Calculated properties

TaSiCSn [#156], under 20 GPa pressure by WC -> D(E) averaged from about 0.4 eV below to about 0.4 eV above E$_{F}$ 0.632 states/eV per atom
MnFe2Co3Ni6 [Pmm2] by PBE -> D(E) averaged from about 0.4 eV below to about 0.4 eV above E$_{F}$ 0.914 states/eV per atom, spin polarization near the Fermi level -24.83 %, highest spin moment of any atom 2.973 μ_B
Hg$_{6}$S$_{5}$Se [#12] by AM05 (remark: doubtful) -> D(E) averaged from about 0.4 eV below to about 0.4 eV above E$_{F}$ 0.309 states/eV per atom
Ta$_{5}$HfC$_{3}$Si$_{3}$ [#8] by PBEsol -> D(E) averaged from about 0.4 eV below to about 0.4 eV above E$_{F}$ 0.400 states/eV per atom
Ti3Ta3Al2C4 [P-3m1], -1.6% biaxial strain in the (11-20) plane by PBEsol -> D(E) averaged from about 0.4 eV below to about 0.4 eV above E$_{F}$ 0.289 states/eV per atom
C14 Laves phase TiFe$_{2}$, biaxial ε$_{∥}$ = -3%, (0001) plane by AM05 -> D(E) averaged from about 0.4 eV below to about 0.4 eV above E$_{F}$ 1.251 states/eV per atom, spin polarization near the Fermi level -2.55 %, highest spin moment of any atom 0.807 μ_B; vs experiment: TiFe2 (P63/mmc): ordered moment = 1.4 μB (for Fe, the largest, on the 6h site, at 4 K)
Li3FeN2 [Ibam], at 4 GPa by r²SCAN -> D(E) averaged from about 0.4 eV below to about 0.4 eV above E$_{F}$ 0.355 states/eV per atom, spin polarization near the Fermi level 14.19 %, highest spin moment of any atom 1.425 μ_B
W$_{3}$ZrGeSi$_{7}$ [#107] by r²SCAN -> D(E) averaged from about 0.4 eV below to about 0.4 eV above E$_{F}$ 0.257 states/eV per atom
WTaS4 [P-3m1] by rVV10 -> D(E) averaged from about 0.4 eV below to about 0.4 eV above E$_{F}$ 0.318 states/eV per atom
Ge$_{3}$Si$_{5}$C$_{5}$Sn$_{3}$ [#160], under biaxial strain of +4.5% in the (0001) plane, other dimensions fixed by PBEsol -> D(E) averaged from about 0.4 eV below to about 0.4 eV above E$_{F}$ 0.097 states/eV per atom
Ge$_{2}$BiGaTe$_{5}$ [#156], P3m1 ordering, 40% unlike pairs by LDA -> D(E) averaged from about 0.4 eV below to about 0.4 eV above E$_{F}$ 0.334 states/eV per atom
Cu$_{2}$TeSe [#156] by WC -> D(E) averaged from about 0.4 eV below to about 0.4 eV above E$_{F}$ 0.352 states/eV per atom
PbSi$_{3}$Ge$_{4}$ [#156] by PBEsol -> D(E) averaged from about 0.4 eV below to about 0.4 eV above E$_{F}$ 0.162 states/eV per atom
zinc manganese selenide ZnMn$_{2}$Se$_{4}$ [#227], uniaxial strain ∥ [001]: +1.5%, transverse dimensions constant by PBEsol -> D(E) averaged from about 0.4 eV below to about 0.4 eV above E$_{F}$ 0.497 states/eV per atom, spin polarization near the Fermi level 34.77 %, highest spin moment of any atom 3.590 μ_B, strain energy E$_{s}$ 0.485 meV per atom, uniaxial normal stress (compression negative) 0.995 GPa
tungsten molybdenum silicide W$_{3}$MoSi$_{8}$ [#10] by PW91 -> D(E) averaged from about 0.4 eV below to about 0.4 eV above E$_{F}$ 0.125 states/eV per atom
Al$_{3}$B$_{4}$N$_{6}$P [#44], under biaxial strain of +3% in the (100) plane, other dimensions fixed by PBE -> D(E) averaged from about 0.4 eV below to about 0.4 eV above E$_{F}$ 0.083 states/eV per atom, strain energy E$_{s}$ 26.52 meV per atom, average of the two in-plane principal stresses (tension taken as positive) 15.50 GPa